Computed values

Measurements on unstrained Fe (α bcc, Im-3m) find a density of 7.9 g/cm³. According to DFT-PBEsol, Fe (Fm-3m) (+4.5% biaxial strain in the (110) plane) has a crystallographic density D$_x$ of 8.699 g/cm^3, a nearest-neighbor distance averaged over all atoms of 2.382 Å, a distance from iron to the closest atom in its first coordination shell of 2.382 Å and a maximum distance from Fe to its first-shell neighbors of 2.516 Å. At the DFT-PBEsol level, Cs$_2$CuYBr$_6$ (Fm-3m, No. 225) shows a crystallographic density D$_x$ of 4.728 g/cm^3, a nearest-neighbor distance averaged over all atoms of 2.885 Å, a unit-cell parameter a of 10.80 Å and a mean Cu-site bond distance (CN = 6) of 2.635 Å. At the DFT-PBEsol level, Ba$_2$CuS$_3$ (P-6, No. 174) shows a crystallographic density D$_x$ of 3.549 g/cm^3, a nearest-neighbor distance averaged over all atoms of 2.466 Å, a unit-cell parameter a of 7.095 Å, a lattice constant c of 4.662 Å and an average distance from the S site to the atoms in its nearest-neighbour shell of 2.177 Å. According to rev-vdW-DF2, MgGeO2 (P4/nmm) has a crystallographic density D$_x$ of 3.468 g/cm^3, a nearest-neighbor distance averaged over all atoms of 2.053 Å, a unit-cell parameter a of 3.882 Å, a lattice constant c of 8.191 Å and a mean Mg-site bond distance (CN = 4) of 1.951 Å. According to DFT-PBEsol, MnFePd$_3$Ni$_3$ (P-4m2, No. 115) has a crystallographic density D$_x$ of 10.04 g/cm^3, a nearest-neighbor distance averaged over all atoms of 2.582 Å, a unit-cell parameter a of 3.675 Å, a lattice constant c of 7.423 Å and a mean Pd-site bond distance (CN = 12) of 2.615 Å. At the DFT-PBE level, ZrMoC$_2$ (R-3m, No. 166) shows a crystallographic density D$_x$ of 7.592 g/cm^3, a nearest-neighbor distance averaged over all atoms of 2.238 Å, a unit-cell parameter a of 3.193 Å, a lattice constant c of 15.69 Å and a mean Mo-site bond distance (CN = 6) of 2.214 Å. When CaS (Fm-3m) is measured, the density is 2.59 g/cm³ (oldhamite, cubic) and a = 5.68 Å (NaCl type, 298 K). At the DFT-PBE level, rock-salt CaS (Fm-3m, No. 225) shows a crystallographic density D$_x$ of 2.562 g/cm^3, a nearest-neighbor distance averaged over all atoms of 2.859 Å, a unit-cell parameter a of 5.718 Å and a mean Ca-site bond distance (CN = 6) of 2.859 Å. At the rev-vdW-DF2 level, WZrS$_4$ (P-6m2, No. 187) shows a crystallographic density D$_x$ of 5.605 g/cm^3, a nearest-neighbor distance averaged over all atoms of 2.495 Å, a unit-cell parameter a of 3.350 Å, a lattice constant c of 12.29 Å and a mean Zr-site bond distance (CN = 6) of 2.533 Å. At the DFT-PBE level, Mg$_5$Zn$_3$S$_7$Se (P3m1, No. 156) shows a crystallographic density D$_x$ of 2.877 g/cm^3, a nearest-neighbor distance averaged over all atoms of 2.424 Å, a unit-cell parameter a of 3.987 Å, a lattice constant c of 26.03 Å and a mean Mg-site bond distance (CN = 4) of 2.461 Å. When Fe3NiN (Pm-3m) is measured, a = 3.784 Å (cubic, Fe4N type). According to DFT-PBEsol, antiperovskite Fe$_3$NiN has a crystallographic density D$_x$ of 7.776 g/cm^3, a nearest-neighbor distance averaged over all atoms of 2.012 Å, a unit-cell parameter a of 3.716 Å and a mean Ni-site bond distance (CN = 12) of 2.627 Å. At the DFT-PBE level, Ga$_3$PAsSb (P3m1, No. 156) shows a crystallographic density D$_x$ of 4.872 g/cm^3, a nearest-neighbor distance averaged over all atoms of 2.474 Å, a unit-cell parameter a of 4.123 Å, a lattice constant c of 10.12 Å and a mean Ga-site bond distance (CN = 4) of 2.529 Å. According to DFT-PBEsol, RbMgInP$_2$ (P-4m2, No. 115) has a crystallographic density D$_x$ of 3.155 g/cm^3, a nearest-neighbor distance averaged over all atoms of 2.760 Å, a unit-cell parameter a of 4.363 Å, a lattice constant c of 7.924 Å and a mean Mg-site bond distance (CN = 4) of 2.617 Å. Experiment gives LaIn3 (Pm-3m) a = 4.732 Å. According to DFT-PBE, LaIn3 (Pm-3m) has a crystallographic density D$_x$ of 7.259 g/cm^3, a nearest-neighbor distance averaged over all atoms of 3.394 Å, a unit-cell parameter a of 4.800 Å and a mean In-site bond distance (CN = 12) of 3.394 Å. At the PBE+D3(BJ) level, KNbCl$_6$ (F-43m, No. 216) (+1.6% biaxial strain in the (001) plane) shows a crystallographic density D$_x$ of 2.404 g/cm^3, a nearest-neighbor distance averaged over all atoms of 2.503 Å, a distance from potassium to the closest atom in its first coordination shell of 3.459 Å and a maximum distance from K to its first-shell neighbors of 3.525 Å. According to DFT-PBEsol, MnNiAgGe (F-43m, No. 216) has a crystallographic density D$_x$ of 8.814 g/cm^3, a nearest-neighbor distance averaged over all atoms of 2.621 Å, a unit-cell parameter a of 6.052 Å and a mean Ni-site bond distance (CN = 8) of 2.621 Å. According to DFT-PBEsol, NbRu2Ti (Fm-3m) has a crystallographic density D$_x$ of 9.619 g/cm^3, a nearest-neighbor distance averaged over all atoms of 2.679 Å, a unit-cell parameter a of 6.187 Å and a mean Ti-site bond distance (CN = 8) of 2.679 Å. According to DFT-PBEsol, K$_2$BiSbTe$_4$ (C2/m, No. 12) has a crystallographic density D$_x$ of 5.401 g/cm^3, a nearest-neighbor distance averaged over all atoms of 3.185 Å, a unit-cell parameter a of 16.57 Å, a unit-cell edge length b of 4.469 Å, a lattice constant c of 7.725 Å and an angle between the a and c axes of the conventional cell of 98.86 deg. Experimentally, unstrained ScH2 (CaF2 type, Fm-3m) has a density of 2.851 g/cm³ (298 K). At the DFT-r2SCAN level, fluorite-type ScH$_2$ (+1% biaxial strain in the (001) plane) shows a crystallographic density D$_x$ of 2.835 g/cm^3, a nearest-neighbor distance averaged over all atoms of 2.075 Å, a distance from hydrogen to the closest atom in its first coordination shell of 2.075 Å, a maximum distance from H to its first-shell neighbors of 2.075 Å and an out-of-plane strain normal to (001) of -0.662 %. According to PBE+D3(BJ), Hf$_4$Se$_5$Te$_3$ (Cm, No. 8) (Cm order with 50% unlike pairs) has a crystallographic density D$_x$ of 7.898 g/cm^3, a nearest-neighbor distance averaged over all atoms of 2.716 Å, a unit-cell parameter a of 26.26 Å, a unit-cell edge length b of 3.762 Å, a lattice constant c of 6.532 Å and an angle between the a and c axes of the conventional cell of 103.7 deg. According to DFT-PBE, orthorhombic CuAgAs₂Te₂ (Pmn2₁, #31) has a crystallographic density D$_x$ of 5.779 g/cm^3, a nearest-neighbor distance averaged over all atoms of 2.528 Å, a unit-cell parameter a of 4.294 Å, a unit-cell edge length b of 12.85 Å, a lattice constant c of 6.004 Å and a mean Te-site bond distance (CN = 4) of 2.670 Å. At the DFT-PBEsol level, Lu$_2$Sc$_3$N$_5$ (Immm, No. 71) shows a crystallographic density D$_x$ of 7.733 g/cm^3, a nearest-neighbor distance averaged over all atoms of 2.261 Å, a unit-cell parameter a of 3.225 Å, a unit-cell edge length b of 4.578 Å, a lattice constant c of 16.14 Å and a mean Lu-site bond distance (CN = 6) of 2.309 Å. According to DFT-PBE, InAlN$_2$ (I-42d, No. 122) has a crystallographic density D$_x$ of 5.401 g/cm^3, a nearest-neighbor distance averaged over all atoms of 1.980 Å, a unit-cell parameter a of 4.745 Å, a lattice constant c of 9.276 Å and a shortest distance between indium and a neighbouring atom of 2.184 Å. According to DFT-PBEsol, Pt$_3$Ag$_5$ (Pm, No. 6) has a crystallographic density D$_x$ of 14.68 g/cm^3, a nearest-neighbor distance averaged over all atoms of 2.773 Å, a unit-cell parameter a of 6.695 Å, a unit-cell edge length b of 2.778 Å, a lattice constant c of 6.851 Å and an angle between the a and c axes of the conventional cell of 92.84 deg. According to PBE+D3(BJ), PbZnSeTe (Pmm2, No. 25) has a crystallographic density D$_x$ of 6.823 g/cm^3, a nearest-neighbor distance averaged over all atoms of 2.714 Å, a unit-cell parameter a of 4.279 Å, a unit-cell edge length b of 5.789 Å, a lattice constant c of 4.707 Å and a mean Pb-site bond distance (CN = 8) of 3.314 Å.